{"compound": "ZrS3", "space_group": "Cmcm", "system": "+0.5% uniaxial strain along [001]", "method": "DFT-LDA", "calculated minimum vertical band gap [eV]": 0.878, "measured": "unstrained ZrS3 (ZrSe3 type, P21/m): smallest direct gap 2.57 eV (single crystal, E perpendicular to b, optical absorption)"}
{"compound": "β-MnO2", "space_group": "P42/mnm, No. 136", "system": "(001) plane strained biaxially by +1.5%", "method": "HSE06 hybrid DFT", "calculated minimum vertical band gap [eV]": 1.644, "largest local magnetic moment (spin contribution) [Bohr magnetons]": 2.538, "energy relative to the unstrained structure [meV per atom]": 6.020, "mean biaxial stress (tension positive) [GPa]": 6.885, "measured": "unstrained MnO2 (P42/mnm): band gap 0.26 eV (powder), ordered moment 2.34 μB (for Mn)"}
{"compound": "WS2F2", "space_group": "Cmcm, No. 63", "method": "r2SCANh", "calculated minimum vertical band gap [eV]": 2.179}
{"compound": "Mg2TlSbN4", "space_group": "Pmn21", "method": "r2SCAN meta-GGA", "calculated minimum vertical band gap [eV]": 1.027}